Crystal, Symmetry, Method, V/N [Å^3/atom], experiment
anti-rutile Ti₂N, -, PET-OMat-S (machine-learned potential), 12.4, volume 12.37 Å³/atom (diffraction)
MgZn2Te3, Cmc21, HSE06, 30.6, -
Bi₂SSe₂, No. 8, rVV10, 28.9, -
Fe₂Rh₂Pt₅, No. 69, PET-OMat-S (machine-learned potential), 14.6, -
SnGeS₃, No. 14, LDA, 22.6, volume 24.47 Å³/atom (diffraction)
In₂AlGa₃As₄Sb₂, No. 1, r2SCAN+rVV10, 26.2, -
YScNb2O8, I-4, PBEsol, 11.4, -
PtSe, No. 84, PET-OMat-S (machine-learned potential), 20.3, -
V₂PtNi₈, No. 12, SevenNet-l3i5 (machine-learned potential), 11.5, -
rock salt LaN, -, r2SCAN, 18.7, volume 18.30 Å³/atom (diffraction)
Hf₂NiSi₃, No. 69, PBEsol, 15.2, -
Au₄In₃Sb₃, No. 156, PBEsol, 23.6, -
Ir₄AgCu, No. 38, vdW-DF-cx, 14.3, -
HfZr₅B₃N₂, No. 8, PBEsol, 14.3, -
SrSn₂Te₃, No. 12, PET-OMAD-S (machine-learned potential), 33.1, -
Ba2CaB2S6, C2/m, PET-OMAD-S (machine-learned potential), 23.2, -
Y₈TeSeS₆, No. 71, r2SCAN, 22.6, -
LaRhIn, P-62m, PBEsol, 22.4, -
Mg2CuAs2O8, P-1, PBEsol, 12.0, -
CaLa₅, No. 123, MACE-MPA-0 (machine-learned potential), 37.7, -
Mg₂STe, No. 122, BLYP, 29.1, -
Bi₆SeS₅Te₃, No. 8, r2SCAN+D3(BJ), 29.1, -
KCdBi, P4/nmm, OFR2, 32.6, -
Cu3Al2, R-3m, AM05, 13.0, -